{"formula": "PtSn4", "sg": "Ccce", "xc": "r2SCAN meta-GGA", "cell volume per atom [Å³/atom]": 23.9, "measured": "volume 23.39 Å³/atom (diffraction)"}
{"formula": "CoCr3", "sg": "Pm-3n", "case": "-1.6% uniaxial strain along [001]", "xc": "GGA-PBEsol", "cell volume per atom [Å³/atom]": 10.8}